Compound & Space group & Case & Method & Remark & Calculated band-gap energy [eV] & expt. \\
\hline
zinc blende CdTe & F$\bar{4}$3m & - & HSE & - & 1.46 & band gap 1.5 eV (bulk) \\
alpha-CsCl & Pm$\bar{3}$m & -0.75% biaxial strain in the (111) plane & GW (G₀W₀@PBE) & - & 7.95 & unstrained CsCl (CsCl type, Pm-3m): band gap 8.3 eV (mostly low-temperature values) \\
Mg2CdZnO4 & Pm & -1.6% biaxial strain in the (001) plane & revPBE+D3(BJ) & - & 1.30 & - \\
MgCuO2 & No. 187 & - & WC & doubtful: a missing or small moment may come from starting with too little spin, or none & 0.00 & - \\
Cd$_{2}$ZnS$_{2}$Se & Imm2 & - & DFT-LDA & - & 0.79 & - \\
VMoSe$_{3}$S & P3m1 & - & optB86b-vdW & - & 0.00 & - \\
LaYAl$_{2}$O$_{6}$ & R32 & - & GGA-PBEsol & - & 4.55 & - \\
Fe5Pt2Ni4Ag & Pmm2 & - & vdW-DF2 & - & 0.00 & - \\
Ce$_{3}$Tl & Pm$\bar{3}$m & +2% biaxial strain in the (001) plane & GGA-PBEsol & - & 0.00 & - \\
ordered Sn$_{0.5}$Si$_{0.5}$O$_{2}$ & Cmmm & on the lattice of SnGeO4 & GW (G₀W₀@PBE) & - & 2.81 & - \\
SrHfO$_{3}$ & P4mm & - & GGA-PBEsol & - & 3.69 & SrHfO3 (cubic perovskite, Pm-3m): band gap 6.1 eV \\
ordered Hf$_{0.5}$Zr$_{0.5}$SiO$_{4}$ & Cmm2 & on the lattice of HfZrTi2O8 & PBE0 & - & 5.09 & - \\
ZrNb$_{2}$CN$_{2}$ & I4/mmm & +3% biaxial strain in the (110) plane & PW91 & - & 0.00 & - \\
SiGe3 & P3m1 & - & revPBE+D3(BJ) & - & 0.31 & - \\
spinel CuCr$_{2}$Se$_{4}$ & - & - & HSE03 & - & 0.00 & band gap 0 eV (spinel, metallic, no gap) \\
PbSnO$_{2}$ & P4mm & +1.2% biaxial strain in the (001) plane & HSE06@PBE & - & 1.38 & - \\
3R-CuAlO$_{2}$ & - & - & HSE03+SOC & - & 3.27 & - \\
ordered Sn$_{0.2}$Si$_{0.8}$C & R3m & +1.5% biaxial strain in the (10-10) plane & GGA-PBEsol & - & 0.50 & - \\
SrAl$_{2}$SnO$_{6}$ & R32 & - & HSEsol & - & 1.90 & - \\
GaSe & - & sheet, +4% biaxial strain in its plane & HSE & - & 2.12 & - \\
2H-WTe2 & P63/mmc & - & DFT-LDA & - & 0.75 & WTe2 (1T' monolayer, Pmn21): band gap 0.06 eV (monolayer, film, doped, ARPES) \\
AuAlSe$_{2}$ & Pmn2$_{1}$ & - & PBE0@PBE & doubtful: the k-points may have missed a band edge, or a crossing of bands & 1.65 & - \\
Ca$_{3}$SiSe & Imma & - & HSE & - & 0.92 & - \\
ordered Ba$_{0.5}$Sr$_{0.5}$RuO$_{3}$ & Amm2 & +1% biaxial strain in the (010) plane & GGA-PBEsol & - & 0.00 & - \\